DFT results

rev-vdW-DF2 predicts that a nanosheet of BiSbSTe₂ in Cm (2-layer-thick film) has a theoretical smallest valence-to-conduction band gap at the same k-point of 0.432 eV.

HISS gives the HgP₂(100) surface in Pna2₁ (4.9 Å thick film) a theoretical smallest valence-to-conduction band gap at the same k-point of 2.369 eV.

HISS gives a sheet of Hf2SnS5Se in Cm (2 layers) a theoretical smallest valence-to-conduction band gap at the same k-point of 2.404 eV.

HISS gives ordered SnMoS₂.₅Se₁.₅ in Cm a theoretical smallest valence-to-conduction band gap at the same k-point of 1.195 eV.

HSE06 predicts that a sheet of MoTe2 in P-6m2 (4 layers) has a theoretical smallest valence-to-conduction band gap at the same k-point of 1.466 eV and a directionally averaged hole effective mass (harmonic mean) of 0.556 m0. Experiment gives bulk MoTe2 (P63/mmc) a smallest direct gap of 1.06 eV (spectroscopic ellipsometry).

mBEEF gives the In₂GaAsSb₂(100) surface in I4̄m2 (8.8 Å thick film) a theoretical smallest valence-to-conduction band gap at the same k-point of 0.771 eV.

HSE06 gives the NaGeP(112̄0) surface in P6₃mc (5.4 Å thick film) a theoretical smallest valence-to-conduction band gap at the same k-point of 1.831 eV.

HSE06+D3 predicts that a sheet of HgGaTeI in P3m1 (1 layer) has a theoretical smallest valence-to-conduction band gap at the same k-point of 2.482 eV and a directionally averaged hole effective mass (harmonic mean) of 2.925 m0.

PBEsol predicts that the (11-20) surface of Cs2SiH6 in P-3m1 (5.7 Å film) has a theoretical smallest valence-to-conduction band gap at the same k-point of 1.847 eV.

HSE06 gives the CoPTe(001) surface in P2₁/c (11.5 Å thick film) a theoretical smallest valence-to-conduction band gap at the same k-point of 0.404 eV.

r2SCAN gives Pb₄GeTe₅ in I4 a theoretical smallest valence-to-conduction band gap at the same k-point of 1.168 eV.

r2SCAN predicts that the LaBS₃(100) surface in P2₁/m (20.1 Å thick film) has a theoretical smallest valence-to-conduction band gap at the same k-point of 1.876 eV. In the lab, bulk LaBS3 (Pna21) shows a band gap of 3.18 eV.

PBEsol gives the AgAsO₃(101̄1) surface in R3̄ (12.4 Å thick film) a theoretical smallest valence-to-conduction band gap at the same k-point of 0.876 eV.

LDA predicts that the ordered Cs₀.₅Na₂.₅Bi(112̄0) surface in P3m1 (10.9 Å thick film) (remark: doubtful: the gap is so narrow that the bands may be crossed or inverted) has a theoretical smallest valence-to-conduction band gap at the same k-point of 0.185 eV.

HSE06 gives the La₃PAs₂(100) surface in Immm (8.6 Å thick film) a theoretical smallest valence-to-conduction band gap at the same k-point of 0.684 eV.

revTPSS gives Al5P2As2Sb in R3m a theoretical smallest valence-to-conduction band gap at the same k-point of 0.983 eV.